We ran DFT-PBEsol on BiGeTe$_{3}$ in C2/m and found that its a is 23.48 Å, its b is 4.180 Å, its cell length c is 6.109 Å, its crystal density is 7.362 g/cm³, its average nearest-neighbor distance ⟨d$_{NN}$⟩ is 2.968 Å and its cell angle beta (conventional cell) is 90.40 °.
When Al$_{2}$Au$_{3}$ in Pnma is calculated with DFT-r2SCAN, the a is 12.04 Å, the b is 3.671 Å and the cell length c is 8.002 Å.
We ran DFT-r2SCAN on Ti substituting for Fe in LiFeW2O8 in C2/c (1 in 4) (remark: not the ground state) and found that its a is 9.305 Å, its b is 11.46 Å, its cell length c is 4.902 Å, its avg. dopant–NN distance (6 neighbors) is 1.977 Å and its change in cell volume per atom is 0.449 %.
When Ra substituting for Rb in RbHS in R3m (1 in 12) is calculated with DFT-r2SCAN, the a is 5.190 Å, the cell length c is 10.18 Å, the avg. dopant–NN distance (3 neighbors) is 3.149 Å and the change in cell volume per atom is -0.621 %.
We ran DFT-r2SCAN on ordered AlTa$_{0.5}$Nb$_{0.5}$O$_{4}$ in Cm and found that its a is 12.13 Å, its b is 3.772 Å and its cell length c is 6.468 Å.
We ran DFT-r2SCAN on Cl substituting for Se in Al2Se2Te in I41md (1 in 16) and found that its a is 7.330 Å, its cell length c is 10.81 Å, its avg. dopant–NN distance (3 neighbors) is 3.033 Å and its change in cell volume per atom is 0.326 %.
We ran DFT-r2SCAN on S$_{O}$ in O$_{2}$SrZn in R-3m (1 in every 14 substituted) and found that its a is 3.856 Å, its cell length c is 18.22 Å, its ⟨d$_{NN}$⟩ at the dopant site is 2.043 Å and its change in cell volume per atom is 3.478 %.
When Ge$_{3}$NiPd$_{3}$Pt$_{2}$ in Pm is calculated with DFT-r2SCAN, the a is 6.470 Å, the b is 3.587 Å and the cell length c is 6.536 Å.
We ran DFT-r2SCAN on Al$_{2}$In$_{2}$N$_{7}$Sc$_{3}$ in R3m and found that its a is 3.132 Å and its cell length c is 53.59 Å.
We ran DFT-r2SCAN on P$_{N}$ (site 1 of 2) in CN$_{2}$Zr$_{3}$ in P-6m2 (1 in every 12 substituted) and found that its a is 3.252 Å, its cell length c is 16.73 Å, its avg. dopant–NN distance (6 neighbors) is 2.477 Å and its change in cell volume per atom is 2.880 %.
When Cl$_{6}$SbSe$_{11}$ in Cm (distant pair) is calculated with rVV10, the a is 14.42 Å, the b is 11.18 Å, the cell length c is 12.92 Å and the shortest Sb···Sb pair distance d$_{min}$ is 4.402 Å.
When CaPtAl4 in P21/m is calculated with DFT-r2SCAN, the a is 4.195 Å, the b is 6.809 Å and the cell length c is 8.140 Å.
We ran r²SCAN+rVV10 on As$_{S}$ (site 3 of 3) in PtS$_{3}$TeZr in P3m1 (8.33% As substitution) and found that its a is 3.721 Å, its cell length c is 11.48 Å, its avg. dopant–NN distance (3 neighbors) is 2.504 Å and its change in cell volume per atom is -0.159 %.
When clinopyroxene CaFeGe$_{2}$O$_{6}$ is calculated with DFT-r2SCAN, the a is 10.20 Å, the b is 9.003 Å, the cell length c is 5.407 Å, the crystal density is 4.640 g/cm³, the average nearest-neighbor distance ⟨d$_{NN}$⟩ is 1.836 Å and the cell angle beta (conventional cell) is 103.5 °. Experimentally, CaFeGe2O6 (C2/c) has a = 10.178, b = 9.055, c = 5.432 Å (295 K, neutron powder diffraction, on the paper's own axes).
When Ag$_{2}$AuSn in I-4m2 is calculated with DFT-r2SCAN, the a is 4.371 Å, the cell length c is 7.930 Å, the crystal density is 11.65 g/cm³, the average nearest-neighbor distance ⟨d$_{NN}$⟩ is 2.951 Å and the separation of the closest pair of atoms is 2.951 Å.
We ran DFT-r2SCAN on Sb substituting for Ni in L12 Ni3Fe in Pm-3m (1 in 24) and found that its a is 3.548 Å, its avg. dopant–NN distance (12 neighbors) is 2.594 Å and its change in cell volume per atom is 2.947 %.